First-principles data

According to BLYP, Nb<sub>2</sub>CrSe<sub>4</sub> in C2/m, monoclinic (+2% uniaxial strain along [100], other dimensions held) (remark: doubtful) has a calculated bandgap energy of 0.0 eV.
According to LDA, CoCuAl<sub>3</sub> in P3m1, trigonal has a calculated bandgap energy of 0.0 eV.
According to PBE, GaNbC<sub>2</sub> in P6<sub>3</sub>mc, hexagonal has a calculated bandgap energy of 0.2 eV.
At the LDA level, ordered Hf<sub>0.5</sub>Ti<sub>0.5</sub>I<sub>4</sub> in P2, monoclinic shows a calculated bandgap energy of 0.8 eV.
According to LDA, cubic perovskite barium metatitanate has a calculated bandgap energy of 1.7 eV. In the lab, it shows a band gap of 3.41 eV (thermal gap from high-temperature equilibrium conductivity (above 600 C), conductivity minimum vs PO2).
At the WC level, Ga<sub>2</sub>AlSb<sub>3</sub> in Imm2, orthorhombic (+1% uniaxial strain along [100]) (remark: doubtful: the gap is so narrow that the bands may be crossed or inverted) shows a calculated bandgap energy of 0.0 eV.
According to LAK, ordered Al<sub>0.25</sub>In<sub>0.75</sub>Sb<sub>0.5</sub>As<sub>0.5</sub> in Cmm2, orthorhombic (at 3 GPa) has a calculated bandgap energy of 0.9 eV.
According to GW (G₀W₀@PBE), GaS in R-3m has a calculated bandgap energy of 2.4 eV. When GaS (3-layer polytype, R-3m) is measured, the band gap is 2.55 eV (film, room-temperature photoluminescence).